DFT results

r2SCAN predicts that CrAu6Ga (Fmmm) has a mean Bader basin volume V_Bader of Cr of 10.9 Å³, a mean Bader basin volume V_Bader of Au of 18.8 Å³ and a mean Bader basin volume V_Bader of Ga of 12.7 Å³. r2SCAN predicts that LaZn2Ge2 (P4/nmm) has a maximum ρλ over the transport axes of 129 ×10⁻¹⁶ Ω m². r2SCAN predicts that CaNiPdSi2 (I-4m2) has a maximum ρλ over the transport axes of 12.1 ×10⁻¹⁶ Ω m². r2SCAN gives cubic LaYC3 (I213) a C–C nearest-neighbor distance of 1.32 angstrom, an Y–C nearest-neighbor distance of 2.60 angstrom and a La–C nearest-neighbor distance of 2.64 angstrom. r2SCAN predicts that NiRu4P3 (P63mc) has a free-carrier plasma energy without interband screening of 4.37 eV, a smallest eigenvalue of the unscreened plasma frequency tensor of 3.24 eV, an energy of the lowest-lying plasmon of 22.83 eV, a percentage of solar radiation absorbed by an opaque slab of 44 %, a luminous transmittance T_lum for a 10 nm thin film of 26 % and a spectral width of the hyperbolic regime of 0.00 eV. r2SCAN predicts that triclinic ordered Sr0.5Ca0.5Zr4P6O24 (P-1) has a me* (DOS) of 8.7 mₑ, a CB effective density of states at 300 K of 6.4e+20 cm⁻³, a CB1–CB2 separation of 0.04 eV, a hole effective mass mh* of 27 mₑ, an effective hole mass for density of states calculations of 20 mₑ and an effective density of states in the valence band at 300 K of 2.2e+21 cm⁻³. r2SCAN+rVV10 predicts that monoclinic InSn(BF4)F2 (C2) has a ΔHf of -2.57 eV/atom. r2SCAN gives tetragonal ordered Ge0.75Si0.25 (P-4m2) a ΔHf of 0.01 eV/atom. r2SCAN predicts that monoclinic La3Cu2Au4 (C2/m) has a ΔHf of -0.71 eV/atom. HSE06 predicts that triclinic C12H18ClIrO (P-1) has a calculated minimum direct band gap of 4.02 eV, a calculated Eg^SOC of 3.97 eV and a calculated direct gap Eg,dir with spin-orbit coupling included of 4.00 eV. r2SCAN gives WCoRuIr (Pmmm) a single-crystal elastic constant C11 of 483 GPa, a single-crystal elastic constant C12 of 220 GPa, a single-crystal elastic constant C13 of 234 GPa, a single-crystal elastic constant C22 of 453 GPa, a single-crystal elastic constant C23 of 189 GPa and a single-crystal elastic constant C33 of 503 GPa. HSE06 gives tetragonal Eu2SiO3Cl2 (I4/m) a calculated energy gap of 3.04 eV. r2SCAN predicts that rhombohedral ZrTiCN (R3m) has a G of 183 GPa, a Young's modulus E of 443 GPa, a transverse contraction ratio of 0.21, a ρ of 6.11 g cm⁻³, a B of 256 GPa and a universal anisotropy factor AU of 0.00. Measurements on ZrTiCN (alloy, Fm-3m) find a Young's modulus of 430 GPa (sound velocity) and a Poisson's ratio of 0.21 (sound velocity). r2SCAN+rVV10 shifted to the HSE06 gap gives Ce(H2PO2)3·H2O (P-1) a refractive index extrapolated to infinite wavelength of 1.56, a clamped-ion dielectric permittivity ε(∞) of 2.44, a n(589 nm) of 1.57, a long-wavelength birefringence of 0.026, a refractive-index anisotropy at 589 nm of 0.027 and an Abbe number (νd) of 84. r2SCAN+rVV10 gives Tl2CmP2S7 (C2/m) an E above hull of 0.0 meV/atom, a cohesive energy (E_coh) of 3.98 eV/atom, a ρ of 5.23 g cm⁻³, a total magnetization of 0.00 μB per formula unit and a ΔEf with SOC of -0.827 eV/atom. r2SCAN+U predicts that monoclinic FeMoO4 (C2) has a magnetic moment per atom of 0.00 μB per atom.